BeZn2S3 in P3m1, +1% biaxial strain in the (10-10) plane by B3LYP → calculated smallest direct gap 4.361 eV
hexagonal cadmium(II) telluride, under an applied pressure of 3 GPa by GGA-PBEsol → calculated smallest direct gap 0.872 eV [measured: CdTe (P63mc): band gap 1.47 eV (film, UV-Vis absorption)]
CuAu-ordered GaAlAs$_2$ in P$\bar{4}$m2, -1.2% axial strain in the [001] direction by PBE+D3(BJ) → calculated smallest direct gap 1.028 eV
wurtzite aluminium nitride in P6$_3$mc, under biaxial strain of -2.25% in the (0001) plane by GW (G0W0 from PBE) → calculated smallest direct gap 6.062 eV [measured: unstrained AlN (wurtzite, P63mc): band gap 6.2 eV (300 K, direct)]